crystal & symmetry & system & experimental value & functional & result \\
\hline
CdCl2-type NiCl$_{2}$ & - & (0001) biaxial strain, ε$_{∥}$ = -4.5%, ε$_{⊥}$ = 0 & unstrained NiCl2 (R-3m): ordered moment = 2.11 μB (for Ni) & PBE+D3(BJ) & max. atomic spin moment m$_{s}$ 1.421 Bohr magnetons; total energy per atom referenced to zero strain 35.88 meV/atom; mean biaxial stress (tension positive) -6.830 GPa \\
MnPdAs & P$\bar{6}$2m, No. 189 & - & - & PBE & electronic density of states near the Fermi level (within about 0.2 eV) 0.428 states/eV per atom; spin polarisation near the Fermi level 17.93 %; max. atomic spin moment m$_{s}$ 3.798 Bohr magnetons \\
Li$_{2}$Sr$_{6}$SbAsO$_{12}$ & R$\bar{3}$, No. 148 & under biaxial strain of +1.6% in the (11$\bar{2}$0) plane & - & HSE06@PBE & computed electronic band gap 4.74 eV \\
rock-salt ScBi & - & - & - & PBE & E$_{form}$ -0.68 eV/atom \\
PbSiGe2 & Pmm2 & +1.6% uniaxial strain along [100] & - & PBEsol & volume per atom 26.2 Å³/atom \\
cubic Na$_{3}$SbS$_{4}$ & - & +2% axial strain in the [111] direction & - & GW (G₀W₀@PBE) & computed E$_{g}$^dir 3.384 eV \\
WP & P$\bar{6}$m2, No. 187 & at 2.5 gigapascals & WP (Pnma) at ambient pressure: volume = 14.39 Å³/atom (diffraction) & PET-OMat-S (machine-learned potential) & volume per atom 14.4 Å³/atom \\
TlSe-type InTe & - & under +4.5% shear between [100] and [001] & unstrained InTe (I4/mcm): band gap = 0.22 eV (polycrystal, optical absorption) & LAK & computed electronic band gap 0.34 eV \\
CuZn2GaS4 & I-42m & +1.5% uniaxial strain along [001], other dimensions held & - & PBEsol & total energy per atom referenced to zero strain 1.363 meV/atom; σ (uniaxial, tension positive) 1.661 GPa \\
Mo2Pt3Pd & Pmm2 & +2% biaxial strain in the (001) plane, other dimensions held & - & PBEsol & avg. NN distance r$_{NN}$ 2.720 Å; minimum first-shell distance around Pt 2.693 Å; longest Pt bond length in the first coordination shell 2.837 Å \\
VSeO$_{4}$ & P2$_{1}$/c, No. 14 & FM & - & PBE0 & max. atomic spin moment m$_{s}$ 1.041 Bohr magnetons \\
PbZnSeTe & R3m & - & - & AM05 & E$_{form}$ -0.31 eV/atom \\